Simulation summary

| Compound | Space group | Case | observed | Method | Remark | Result |
|---|---|---|---|---|---|---|
| monoclinic YSc3In2N6 | Cm, monoclinic | -2.25% uniaxial strain along [100] | - | PBE | - | average volume per atom 12.5 Å^3/atom |
| sinoite (Si2N2O) | - | - | volume 11.82 Å³/atom (diffraction) | PBE+D3 | - | average volume per atom 12.0 Å^3/atom |
| AgMnO2 | Cmcm | - | - | PBEsol | - | largest local magnetic moment (spin contribution) 3.586 Bohr magnetons |
| In2GaBi3S9 | - | sheet | - | PBEsol | doubtful | average nearest-neighbor distance 2.601 Å |
| SnSi5Ge6 | Cm | +1% uniaxial strain along [010] | - | PBEsol | - | longest Si–X distance (X = first-shell neighbor) 2.445 Å; mean strain normal to the load axis -0.211 % |
| monoclinic Na4SnO3 | Cc, monoclinic | -2.4% biaxial strain in the (100) plane, other dimensions held | - | PBEsol | - | electron effective mass m* 1.43 mₑ |
| orthorhombic YBa2Cu3O7 | Pmmm, orthorhombic | -3% biaxial strain in the (010) plane | - | r²SCAN+rVV10 | - | density of electronic states g(E) within roughly 0.4 eV on either side of the Fermi level 0.265 states/eV per atom |
| rhombohedral InGaAl2Se6 | R3, rhombohedral | - | - | WC | - | formation energy -0.67 eV atom⁻¹ |